Simulation summary

1. W₂IrRh [Cmmm]: OFR2 atomic volume 14.7 Å^3/atom
2. RhAuCu₄ [F-43m]: optB86b-vdW atomic volume 12.9 Å^3/atom
3. ZrIrZnIn [F-43m], +1% axial strain in the [110] direction: HSE06 atomic volume 17.3 Å^3/atom
4. A15 V₃Ge: TM atomic volume 13.2 Å^3/atom [experiment: volume = 13.61 Å³/atom (diffraction)]
5. NaMgSb [F-43m]: WC atomic volume 27.8 Å^3/atom [experiment: NaMgSb (P4/nmm): volume = 27.57 Å³/atom (diffraction)]
6. Sb4Se4TeS [P2/m], -0.5% biaxial strain in the (001) plane: MACE-MPA-0+D3(BJ) (machine-learned potential) atomic volume 26.5 Å^3/atom
7. M'-YTaO₄ [P2/c]: r²SCAN atomic volume 12.3 Å^3/atom [experiment: volume = 12.25 Å³/atom (diffraction)]
8. B3 BeTe, -2.25% axial strain in the [110] direction: HSE06 atomic volume 22.0 Å^3/atom
9. Y₄NS₃ [I4/mmm]: optB88-vdW atomic volume 19.8 Å^3/atom
10. CdAgScTe₃ [P1]: PBEsol atomic volume 33.2 Å^3/atom
11. Ti₂MoNbRu₄ [P4/mmm]: r²SCAN atomic volume 14.9 Å^3/atom
12. ZrVN₂ [P-6]: PBEsol atomic volume 10.9 Å^3/atom